Computed values

* TaNbC (P3m1): SevenNet-l3i5 (machine-learned potential) frequency of the lowest Γ-point optical mode (negative values denote imaginary frequencies) 148.4 cm-1
* IrO2 (P42/mnm), +2.4% biaxial strain in the (001) plane, other dimensions held: PBEsol mean nearest-neighbour (NN) spacing 1.992 Å, minimum first-shell coordination distance d_min of Ir 1.992 Å, d_max from Ir to its first coordination shell 2.010 Å
* SiGe (P-6m2, no. 187), (10-10) in-plane biaxial strain of -1.2%: WC mean atomic volume 21.0 A^3/atom
* Heusler LiIrGa2, pressurized to 12 GPa: LDA D(E) averaged from about 0.2 eV below to about 0.2 eV above EF 0.340 states/eV per atom, Fermi velocity averaged over the Fermi surface 8.800 10⁵ m/s
* rhombohedral LaAlO3 (R-3c): PBEsol frequency of the lowest Γ-point optical mode (negative values denote imaginary frequencies) 25.85 cm-1, orientation-averaged phonon thermal conductivity at 300 K 7.831 W/(m·K), κph(300 K) perpendicular to the c axis 7.143 W/(m·K), lattice thermal conductivity κL along c at 300 K 9.208 W/(m·K), directionally averaged lattice thermal conductivity at 300 K without isotope scattering 7.838 W/(m·K) [lab value: thermal conductivity = 9 W/(m K) (295 K), thermal conductivity = 11.5 W/(m K) (295 K, dc heated bar)]
* cubic CdF2: MS2 mh* (harmonic average over directions) 2.778 m₀
* HgZnSSe (R3m): Stillinger-Weber (force field) elastic stiffness constant C44 25.20 GPa, Hill-averaged Poisson ratio 0.334, polycrystalline longitudinal sound velocity 3.942 km/s, polycrystalline shear wave velocity 1.966 km/s, Debye temperature derived from elastic moduli 228.4 K
* RbLaS2 (R-3m, no. 166): PBEsol Debye temperature derived from elastic moduli 255.8 K
* MgHg (Pm-3m, no. 221): PBEsol K0 56 GPa
* fluorite-type LuH2 (Fm-3m): AM05 (remark: without LO-TO splitting) highest Γ-point phonon frequency 1201 cm-1 [lab value: highest zone-centre phonon = 1200 cm⁻¹ (powder, Raman spectroscopy)]
* half-Heusler LiZnAs (F-43m, no. 216): PBEsol+D3 mean atomic volume 16.6 A^3/atom
* NbVRuC (P-6m2, no. 187): r2SCAN D(E) averaged from about 0.2 eV below to about 0.2 eV above EF 0.671 states/eV per atom
* Ga3BP4 (P-43m): PET-MAD-S 1.6 (machine-learned potential) polycrystalline longitudinal sound velocity 6.754 km/s, polycrystalline shear wave velocity 4.055 km/s, Debye temperature derived from elastic moduli 511.7 K
* cubic ReO3, (111) in-plane biaxial strain of -3%: AM05 (remark: doubtful) D(E) averaged from about 0.2 eV below to about 0.2 eV above EF 0.208 states/eV per atom
* stishovite (SiO2) (P42/mnm), +1% uniaxial strain along [100]: GW (G₀W₀@PBE) calculated min. direct gap 8.317 eV [lab value: unstrained SiO2 (P42/mnm): optical gap = 8.75 eV (single crystal, 290 K, optical absorption threshold)]
* Ru (Fm-3m, no. 225): PET-OMAD-S (machine-learned potential) Hill-averaged Poisson ratio 0.241, polycrystalline longitudinal sound velocity 6.913 km/s, polycrystalline shear wave velocity 4.038 km/s, Debye temperature derived from elastic moduli 561.8 K [lab value: Ru (P63/mmc): Debye temperature = 600 K (0 K); Ru (hcp, P63/mmc): Poisson's ratio = 0.25 (298 K, annealed), longitudinal speed of sound = 6530 m/s (293 K), transverse speed of sound = 3740 m/s]
* NbRhCoAl (P4mm, no. 99): MACE-MPA-0 (machine-learned potential) ΔHf -0.58 eV/atom
* Na3LiF4 (Pm-3m): PET-OMAD-S (machine-learned potential) mean atomic volume 11.6 A^3/atom
* calcite-type ZnCO3: RPBE mean atomic volume 10.2 A^3/atom [lab value: volume = 9.39 Å³/atom (diffraction)]
* phi-AgIn2 (I4/mcm), at 2 GPa: PBEsol phonon-limited basal-plane resistivity at 300 K 8.621 micro-ohm cm, ρph(300 K) along c 9.728 micro-ohm cm, electron-phonon coupling constant λ 0.561, electronic MFP λe (T = 300 K) 10.99 nm
* NiAs-type PtBi: PET-OMAD-S (machine-learned potential) Hill shear modulus 31.18 GPa, Young's modulus (Voigt–Reuss–Hill average) 85.48 GPa, elastic stiffness constant C11 144.1 GPa, elastic stiffness constant C12 95.02 GPa, elastic stiffness constant C13 80.46 GPa, elastic stiffness constant C33 197.1 GPa
* rock-salt LiF, pressurized to 20 GPa: r2SCAN+D3(BJ) calculated min. direct gap 12.01 eV [lab value: LiF (NaCl structure, Fm-3m) at ambient pressure: band gap = 13.6 eV]
* HfRuPdSi2 (I-4m2): PBEsol calculated density 9.716 g/cm³, mean nearest-neighbour (NN) spacing 2.455 Å, cell parameter a 3.901 Å, lattice parameter c 9.931 Å, mean distance between the palladium site and the 4 closest atoms 2.369 Å
* Ti2MoCN2 (P3m1): r2SCAN D(E) averaged from about 0.2 eV below to about 0.2 eV above EF 0.452 states/eV per atom